orthorhombic gadolinium scandium oxide | PBEsol, on the structure from r²SCAN, of the electrons alone, at long wavelengths | n (PBEsol) 2.248 | birefringence at the GGA-PBEsol level 0.061 [experiment: GdScO3 (Pnma): refractive index 2.17 (film, ellipsometry at 400 nm)]
cubic Ni₄H in Pm-3m | r2SCAN | elastic shear modulus 92 GPa | Young's modulus 241 GPa
zinc-blende CdSe in F-43m, temperature: 300 | Boltzmann equation in r²SCAN+rVV10 | isotropic average of the lattice thermal conductivity tensor at room temperature (Boltzmann transport, r2SCAN meta-GGA) 7.10 W/(m·K) | smallest eigenvalue of the κL tensor at room temperature (r2SCAN-BTE) 7.10 W/(m·K) | ratio of maximum to minimum directional lattice thermal conductivity at room temperature from the Boltzmann transport equation with the r2SCAN functional 1.00 | mean relative phonon linewidth at room temperature (dispersion-corrected r2SCAN) 2.6 % | proportion of κ_lat due to interband phonon tunnelling at room temperature (r2SCAN with vdW interactions) 1.75 % [experiment: CdSe (P63mc): thermal conductivity 9 W/(m K) (295 K)]
monoclinic NaYP₄O₁₂ in C2/c | r²SCAN+rVV10 | ΔEf -2.7 eV/atom
Sc2BiSe in R-3m | r²SCAN+rVV10, for the best-conducting or the mean polarisation (remark: above a zero of ε1 at 1.32 eV that is too damped to count) | ħω_p of the lowest plasmon (most conductive polarisation or polarisation average) 16.36 eV
trigonal CaCu₂S₂ in P-3m1 | an optimally tuned hybrid (PBE-based) | tuned short-range Hartree–Fock exchange fraction 25.8 % | quadratic spread of the Wannier function used to tune the functional 2.46 Å²
monoclinic SrCaLaBiO₆ in Pc | r²SCANh, of the electrons alone, at long wavelengths | birefringence δ 0.033 | index of refraction 1.987
orthorhombic ditantalum silicide (Ta₂Si) in Pnma | r2SCAN | magnetization M 0.0 μB/atom